hexagonal potassium bismuthide in P6_3/mmc, #194 by HSE06 hybrid DFT → volume 45.6 Å³ per atom [expt.: volume = 45.17 Å³/atom (diffraction)]
Th2PAsO in P2/m, #10 by DFT (PBEsol) → volume 22.6 Å³ per atom
Sr2CuAu3Sn4 in P1, #1 by r2SCAN meta-GGA → volume 24.7 Å³ per atom
Al8As3PSb4 in C2, #5 by SevenNet-0 (machine-learned potential) → volume 26.0 Å³ per atom
NiCu2 in P-3m1, #164 by r2SCAN meta-GGA → volume 11.0 Å³ per atom
AgHg2AlSe4 in I-42m, #121 by HSE06 hybrid DFT → volume 27.1 Å³ per atom
Fe6PdNi5 in Cmmm by r2SCAN meta-GGA → volume 11.6 Å³ per atom
MnCr2WO8 in Cmmm, #65 by DFT (PBEsol) → volume 10.0 Å³ per atom
Rb4CaCdSn2 in C2/m, #12 by DFT (PBEsol) → volume 43.8 Å³ per atom
HfTiNb2Co2Si4 in Cm by PET-OMat-S (machine-learned potential) → volume 14.5 Å³ per atom
Nb2Ta3Al in R-3m, #166 by r2SCAN meta-GGA → volume 18.1 Å³ per atom
hexagonal C40 titanium disilicide by r2SCAN meta-GGA → volume 14.0 Å³ per atom [expt.: TiSi2 (Fddd): volume = 14.14 Å³/atom (diffraction)]
BaAlInPo4 in I222 by BEEF-vdW → volume 41.4 Å³ per atom
Hf6Sn2Ge in P-62m by SevenNet-0 (machine-learned potential) → volume 21.5 Å³ per atom
HfSnGe2O8 in Cmmm, #65 by DFT (PBEsol) → volume 10.9 Å³ per atom
BiSb3P4S4 in P1, #1 by HSE06+D3 → volume 27.0 Å³ per atom
vanadium monoboride (VB) in P2_1/m, #11 by r2SCAN meta-GGA → volume 9.0 Å³ per atom [expt.: VB (Cmcm): volume = 9.43 Å³/atom (diffraction)]
Cd4Zn6Se3STe6 in Cm by DFT (PBEsol) → volume 27.7 Å³ per atom
zinc blende beryllium polonide by r2SCAN meta-GGA → volume 25.3 Å³ per atom
YRhZnCd3 in R3m, #160 by DFT (PBEsol) → volume 18.6 Å³ per atom
YCuP in P-6m2, #187 by DFT (PBEsol) → volume 17.0 Å³ per atom
Pt2ZnSi in P2_1/m, #11 by r2SCAN meta-GGA → volume 15.8 Å³ per atom
BaSrYTaO6 in I-4 by r2SCAN meta-GGA → volume 14.6 Å³ per atom
TaPt5 in C2/m, #12 by DFT (PBEsol) → volume 15.3 Å³ per atom